r2SCAN+rVV10 predicts that Cs2MgVCl6 in P-3m1 has a ρ of 3.39 g/cm³, a formation energy ΔE_cp relative to the most competing phases of 9 meV/atom and an E_coh of 3.83 eV per atom. PBE predicts that monoclinic Sc4Ni3Al5 in Pm, #6 has a mean atomic volume of 16.9 Å^3/atom. r2SCAN gives tetragonal Mn3Ni2Al in P4/mmm, #123 a ρ of 6.53 g/cm³, a formation energy ΔE_cp relative to the most competing phases of 69 meV/atom, an E_coh of 4.03 eV per atom and a D(E_F) of 0.57 per eV per atom. PBE gives orthorhombic NiAl3 in Cmcm, #63 a ρ of 3.91 g/cm³, a formation energy ΔE_cp relative to the most competing phases of 38 meV/atom, an E_coh of 4.13 eV per atom and a D(E_F) of 0.26 per eV per atom. In experiments on NiAl3 (ε, Pnma), the density is 3.95 g/cm³. r2SCAN gives orthorhombic Mn3Cu3GeAs2 in Pmmn, #59 a mean atomic volume of 14.8 Å^3/atom. r2SCAN+rVV10 gives rhombohedral Hf3TaAs2Te3 in R3m, #160 a mean atomic volume of 23.5 Å^3/atom. PBEsol predicts that orthorhombic LiLaB2O5 in C2221, #20 has a thermal pressure coefficient at room temperature (PBEsol) of 3.00 MPa/K. r2SCAN+D4 predicts that monoclinic C5H10N2S2 in C2/c, #15 has a total magnetic moment per atom of 0.00 μB/atom. PBE predicts that orthorhombic CsCu2NbS4 in Ama2, #40 has a calculated electronic band gap of 1.85 eV. r2SCAN+rVV10 predicts that LaOBr in R-3m has a ρ of 5.35 g/cm³, a formation energy ΔE_cp relative to the most competing phases of 125 meV/atom and an E_coh of 6.06 eV per atom. In the lab, LaOBr (PbFCl type, P4/nmm) shows a density of 6.11 g/cm³ (X-ray density from lattice constants, X-ray diffraction). r2SCAN linear response predicts that monoclinic BaFe2Se2S2 in C2/m, #12 has a magnon bandwidth from linear-response theory of 241 meV, a linear-response Curie–Weiss temperature Θ_CW of -2260 K, a spin-wave speed c from linear-response exchange parameters of 105.2 km/s and a mean-field Néel temperature T_N from linear-response theory of 1995 K. r2SCAN predicts that Eu2O2S in P-3m1 has a mean atomic volume of 17.6 Å^3/atom. optB86b-vdW predicts that orthorhombic SbTeI in Pnma, #62 has a total magnetic moment per atom of 0.00 μB/atom. r2SCAN predicts that triclinic Cu3WO6 in P1, #1 has a total magnetic moment per atom of 0.00 μB/atom. r2SCAN predicts that tetragonal Mg2ZnF6 in P42/mnm, #136 has a ΔH_f of -3.42 eV per atom. r2SCAN predicts that cubic Ba2ScSbO6 in Fm-3m, #225 has a calculated electronic band gap of 4.19 eV. As measured, Ba2ScSbO6 (Fm-3m) has a band gap of 4.2 eV (powder, diffuse reflectance). r2SCAN predicts that hexagonal Y3NiAl3Si2 in P-62m, #189 has a ρ of 4.54 g/cm³, a formation energy ΔE_cp relative to the most competing phases of -13 meV/atom, an E_coh of 4.89 eV per atom and a D(E_F) of 0.40 per eV per atom. PBE predicts that orthorhombic Rb2AuP in Cmcm, #63 has a mean atomic volume of 32.7 Å^3/atom. r2SCAN predicts that Nb4Co8Al3Si in Pm-3m has a total magnetic moment per atom of 0.56 μB/atom. r2SCAN gives tetragonal ScCoC2 in P4/nmm, #129 a total magnetic moment per atom of 0.00 μB/atom. r2SCAN gives TaPdGa in F-43m a ρ of 11.09 g/cm³, a formation energy ΔE_cp relative to the most competing phases of 203 meV/atom and an E_coh of 5.25 eV per atom. r2SCAN gives orthorhombic BaHg2InTe4 in P222, #16 a ρ of 6.82 g/cm³, a formation energy ΔE_cp relative to the most competing phases of 14 meV/atom and an E_coh of 2.56 eV per atom. derived from the RPA on formation and cohesion (on PBEsol's orbitals) gives rhombohedral Li10Cu2BN5 in R-3m, #166 a random-phase approximation (RPA) formation energy E_f normalized per N atom of -1.80 eV. PBE gives rhombohedral La2Ni9B6 in R-3m, #166 a ρ of 7.07 g/cm³, a formation energy ΔE_cp relative to the most competing phases of 117 meV/atom, an E_coh of 5.55 eV per atom and a D(E_F) of 0.52 per eV per atom. r2SCAN+rVV10 gives trirutile V2WO6 a ΔH_f of -2.59 eV per atom. r2SCAN gives Mn5AlGe2B in Cmcm a largest atomic magnetic moment of 2.88 μB, a J_s of 1.41 T, an absolute spin polarisation at the Fermi level of 52 % and a FM stabilisation energy against the most favourable competing order of 17 meV per magnetic atom. PBE predicts that trigonal PrPdPtB in P3212, #153 has a mean atomic volume of 17.6 Å^3/atom. Slack's formula on r2SCAN+rVV10's elastic constants gives hexagonal NaZnAs in P-6m2, #187 a lattice thermal conductivity at room temperature from the Slack model of 2.8 W m-1 K-1. r2SCAN gives hexagonal LuHfTaB6 in P-6m2, #187 a ρ of 11.23 g/cm³, an E_coh of 7.12 eV per atom and a D(E_F) of 0.09 per eV per atom. r2SCAN+rVV10 predicts that BaTe in F-43m has a mean atomic volume of 58.8 Å^3/atom. In experiments on BaTe (Fm-3m), the volume is 42.62 Å³/atom (diffraction). HSE06 gives hessite (Ag2Te) a total magnetic moment per atom of 0.00 μB/atom. G0W0 from r2SCAN predicts that hexagonal LaH3 in P63cm, #185 has a minimum direct gap from r²SCAN-based G₀W₀ of 1.75 eV and an energy difference between the lowest direct and fundamental quasiparticle gaps (G₀W₀, r²SCAN starting point) of 0.00 eV. Measurements on LaH3 (Fm-3m) find an optical gap of 1.87 eV.